orthorhombic Cd3PAs (Cmme, orthorhombic)
functional: DFT (PBEsol)
energy of formation: 0.14 eV/atom

tetragonal HfZr3O8 (P-42m, tetragonal)
functional: DFT (r2SCAN)
lattice constant a: 5.081 Å
lattice constant c: 5.212 Å
density: 7.159 g/cm³
mean distance to the nearest neighbour: 2.063 Å

hexagonal TaSi (P63/mmc, hexagonal), under 1.5 GPa
functional: DFT-LDA
density of states within about 0.2 eV of the Fermi level: 0.808 states/eV per atom

Cu3Au-type Pt3In
functional: DFT (PBEsol)
density of states within about 0.2 eV of the Fermi level: 0.747 states/eV per atom
mean Fermi velocity: 3.942 10⁵ m/s

orthorhombic TiW2 (Cmmm, orthorhombic), -0.75% isotropic strain within the (001) plane
functional: DFT (PBE)
computed band gap: 0.00 eV

TiSnSe4 (P-3m1)
functional: r2SCAN+D3(BJ)-ATM
density of states at the Fermi level: 0.068 states/eV per atom

C15 ScAl2 (Fd-3m, cubic)
functional: DFT (PBE)
density: 3.009 g/cm³
mean distance to the nearest neighbour: 2.837 Å
lattice constant a: 7.587 Å
mean distance from the Al site to its 6 nearest neighbours: 2.682 Å
expt.: density = 3.017 g/cm³ (X-ray density), a = 7.58 Å (powder XRD)

tetragonal SnHfO4 (P-421m, tetragonal), +1.5% axial strain in the [110] direction
functional: SevenNet-0 (machine-learned potential)
energy relative to the unstrained cell: 2.700 meV/atom
uniaxial stress, positive in tension: 4.491 GPa